Calculated properties

W4Cu3 [Fmm2] by PET-OMat-S (machine-learned potential) -> GH 61.41 GPa, Young's modulus (Voigt–Reuss–Hill average) 167.9 GPa, Voigt-Reuss-Hill Poisson ratio ν_VRH 0.367, aggregate compressional wave velocity VP 4.402 km s⁻¹, transverse wave speed cT in a polycrystalline solid 2.016 km s⁻¹, ΘD (elastic) 277.1 K
tetragonal perovskite LaLiTi₂O₆ by r2SCAN+D3(BJ) -> formation energy from the elements -3.32 eV/atom
cubic perovskite PZO by PBEsol -> CBM effective mass 0.26 m_0
cubic LiCaHfNbO₆ [F4̄3m] by PBEsol -> mean atomic volume 12.8 A^3/atom
rhombohedral WMoN [R3m] by PET-OMAD-S (machine-learned potential) -> mean atomic volume 11.7 A^3/atom
TbCoGa5 [P4/mmm], +1.2% biaxial strain in the (100) plane by PET-OMat-S (machine-learned potential) -> strain energy 2.995 meV atom⁻¹, mean in-plane normal stress in the tension-positive convention 2.135 GPa
rhombohedral KLiBi₂O₆ [R32] by PBEsol -> mean atomic volume 13.6 A^3/atom
rhombohedral Ge₃Ga₂Te₆ [R3m], (0001)-plane biaxial strain: +3%, cell clamped out of plane by LDA -> computed E_gap 0.00 eV
Y2Ru2GeSi [Pmn21] by PET-OMAD-S (machine-learned potential) -> formation energy from the elements -0.81 eV/atom
monoclinic ordered TiS₁.₇₅Te₀.₂₅ [Pm], -2% (001) biaxial strain by PBE+D3(BJ) -> unit cell dimension a 5.694 angstrom, unit cell dimension b 3.227 angstrom, cell length c 12.32 angstrom, volumetric mass density 3.986 g cm⁻³, average distance from each atom to its closest neighbor 2.418 angstrom, minimum distance from Ti to its nearest neighbors 2.325 angstrom
rhombohedral InAlMgO₄ [R3m], applied [112̄0]–[0001] shear of +3% by LDA -> strain energy 2.131 meV atom⁻¹, shear stress σs 2.071 GPa
Hf2S3Se [P3m1], -1.5% biaxial strain in the (0001) plane by PBE+D3(BJ) -> strain energy 5.946 meV atom⁻¹, mean in-plane normal stress in the tension-positive convention -2.582 GPa
ScHfCo4 [F-43m] by revPBE (remark: doubtful: it includes the strain energy of another functional's geometry) -> formation energy from the elements -0.27 eV/atom
orthorhombic ordered AlAs₀.₅Sb₀.₅ [Pmm2] by WC -> electronic density of states near the Fermi level (within about 0.2 eV) 0.327 states/eV per atom, average Fermi velocity 10.39 10⁵ m/s
SnSi5 [I-4m2] by PBEsol -> GH 50.34 GPa, Young's modulus (Voigt–Reuss–Hill average) 125.2 GPa, elastic stiffness constant C11 155.5 GPa, elastic stiffness constant C12 33.79 GPa, elastic stiffness constant C13 55.46 GPa
β-cuprous chloride by revPBE -> CBM effective mass 0.29 m_0; vs observed: CuCl (phase not stated): electron mass = 0.43 m_e (weighted average over directions)
hexagonal Sn (tin) [P6₃/mmc] by PBEsol -> elastic stiffness constant C33 82.91 GPa, elastic stiffness constant C44 19.16 GPa, Voigt-Reuss-Hill Poisson ratio ν_VRH 0.275, Vickers hardness predicted by an empirical model 3.383 GPa, aggregate compressional wave velocity VP 3.572 km s⁻¹, transverse wave speed cT in a polycrystalline solid 1.990 km s⁻¹; vs observed: Sn (I41/amd): longitudinal speed of sound = 3.3 km/s (isotropic), transverse speed of sound = 1.67 km/s (polycrystal, 295 K); Sn (beta (white tin), I41/amd): Poisson's ratio = 0.33; Sn (phase not stated): microindentation hardness = 7.1 kgf/mm² (projected-area hardness from both Knoop diagonals, 0.98 N load, high-purity metal, Knoop indenter)
trigonal CdSiNSb [P3m1], +1.5% [11̄00] uniaxial strain by r2SCAN -> strain energy 1.535 meV atom⁻¹, uniaxial stress (tension positive) 1.650 GPa
orthorhombic MnCoNi₂ [Pmmm], -1% [100] uniaxial strain by PBEsol -> unit cell dimension a 2.437 angstrom, unit cell dimension b 3.524 angstrom, cell length c 4.937 angstrom, volumetric mass density 9.056 g cm⁻³, average distance from each atom to its closest neighbor 2.428 angstrom, minimum distance from Co to its nearest neighbors 2.437 angstrom
hexagonal Fe₃Al (triiron aluminide) [P6₃/mmc], pressure: 12 GPa by MEAM (force field) -> mean atomic volume 11.3 A^3/atom
tetragonal CrMn₂GaN [P4/mmm], -2% (001) biaxial strain by PET-OMat-S (machine-learned potential) -> strain energy 9.657 meV atom⁻¹, mean in-plane normal stress in the tension-positive convention -7.819 GPa
triclinic Hf₂ZrSi₃N₈ [P1], +1% (010) biaxial strain by PBEsol -> mean atomic volume 11.7 A^3/atom
SnGeTe2 [P4/mmm], +3% biaxial strain in the (001) plane, other dimensions held by r2SCAN -> average distance from each atom to its closest neighbor 3.090 angstrom, minimum distance from Te to its nearest neighbors 3.090 angstrom, longest Te bond length in the first coordination shell 3.184 angstrom
GeBiSbTe4, sheet by r2SCAN (remark: doubtful) -> electron affinity (EA) 4.18 eV